MgCdHg4S6 (Cm), +1.6% axial strain along [100] at fixed cross-section / HSE06 / calculated band gap 1.3 eV
LaPt3Ge (P4mm) / HSE06 / calculated band gap 0.0 eV
SrCuSF (P4/nmm), uniaxial strain ε = -3.6% along [001] / r2SCAN / calculated band gap 2.2 eV; vs experimental value: unstrained SrCuSF (P4/nmm): band gap 3.1 eV
Co6PdNi (Pmm2) / r2SCAN-L / calculated band gap 0.0 eV
In2BiSe (P4/mmm) / optB86b-vdW / calculated band gap 0.0 eV
CCl2F3I (Cmce), uniaxial strain ε = -1.2% along [001] / HSE06+D3(BJ) / calculated band gap 3.4 eV
La6CoSn2 (P-62m), biaxially strained by +0.75% in the (0001) plane / HSE06 / calculated band gap 0.0 eV
Nb3TeBr7 (P3m1) / HSE06+D3(BJ) / calculated band gap 1.5 eV
L12 Ni3Sn (Pm-3m) / MS-B86bl / calculated band gap 0.0 eV; vs experimental value: Ni3Sn (P63/mmc): band gap 0 eV (metallic, no gap)
W3S2Se2Te2 (P3m1), P3m1 ordering, 4% unlike pairs / mTASK / calculated band gap 0.3 eV
SnSeTe (C2/m), biaxially strained by -1% in the (100) plane / r2SCAN / calculated band gap 0.0 eV
Zr2PdSi2 (Immm), +3% axial strain along [010] at fixed cross-section / MS1 / calculated band gap 0.0 eV